DFT results

Crystal & Symmetry & Case & Theory & Remark & Atomic volume [A^3/atom] & experimental value \\
\hline
rhombohedral Cu$_3$MgFe$_2$O$_8$ & R$\bar{3}$m & - & DFT-r2SCAN & - & 10 & - \\
pentlandite-type Co$_9$Se$_8$ & - & - & DFT-r2SCAN & - & 17 & - \\
In$_{1.5}$Sc$_{0.5}$Ge$_2$O$_7$ & C2/m & random solid solution & DFT-r2SCAN & - & 13 & - \\
cubic Co$_8$RuS$_8$ & Fm$\bar{3}$m & - & DFT-r2SCAN & - & 14 & - \\
hexagonal perovskite BaNiO3 & - & - & DFT-r2SCAN & - & 13 & volume = 13.20 Å³/atom (diffraction) \\
Tb$_{0.5}$Al$_{0.5}$B$_2$ & P6/mmm & random solid solution & DFT-r2SCAN & The cell didn't keep the structure that is given, since its atoms moved up to 1.0 Å from their sites, so its values are those of a distorted form & 11 & - \\
Cd$_{0.378}$Ge$_{0.622}$Te & R3m & random solid solution & r²SCAN+rVV10 & - & 27 & - \\
tetragonal ordered BeGe$_{0.5}$Si$_{0.5}$As$_2$ & I$\bar{4}$ & - & DFT-r2SCAN & - & 19 & - \\
Mn$_{0.25}$Ta$_{0.75}$B$_2$ & P6/mmm & random solid solution & DFT-r2SCAN & - & 9 & - \\
Sr$_{1.5}$Ba$_{0.5}$ZnWO$_6$ & Fm$\bar{3}$m & random solid solution & DFT-r2SCAN & The cell didn't keep the structure that is given, since the atoms of one kind of site moved 0.25 Å together, so its values are those of a distorted form & 13 & - \\
V$_3$Se$_2$Te$_2$ & C2/m & random solid solution & DFT-r2SCAN & - & 22 & - \\
tetragonal Ag$_2$MgGeS$_4$ & I$\bar{4}$ & - & DFT-r2SCAN & - & 22 & - \\
LaTi0.25Ga0.75O3 & Pnma & random alloy & r²SCAN+U & - & 12 & - \\
tetragonal CaCrSi$_4$O$_{10}$ & P4/ncc & - & r²SCAN+U & - & 13 & volume = 12.86 Å³/atom (diffraction) \\
Ge$_{0.75}$V$_{0.25}$O$_2$ & P4$_2$/mnm & random solid solution & r²SCAN+U & - & 9 & - \\
Sr2NiPd & R3m & - & r²SCAN+rVV10 & - & 31 & - \\
Cu$_{0.125}$Zn$_{0.875}$O & P6$_3$mc & random solid solution & DFT-r2SCAN & - & 12 & - \\
Sc$_{0.5}$In$_{0.5}$TaO$_4$ & P2/c & random solid solution & DFT-r2SCAN & - & 12 & - \\
orthorhombic PmTh$_2$Pd & Cmcm & - & DFT-r2SCAN & - & 29 & - \\
La$_{0.75}$Y$_{0.25}$B$_6$ & Pm$\bar{3}$m & random solid solution & DFT-r2SCAN & - & 10 & - \\
MgTe0.25Se0.75 & P63mc & random alloy & r²SCAN+rVV10 & - & 28 & - \\
TiZrInN & P63/mmc & random alloy & DFT-r2SCAN & - & 16 & - \\
LuGdO$_3$ & Ia$\bar{3}$ & random solid solution & DFT-r2SCAN & - & 15 & - \\
Hg$_{0.267}$Pb$_{0.733}$Te & Fm$\bar{3}$m & random solid solution & r²SCAN+rVV10 & - & 33 & - \\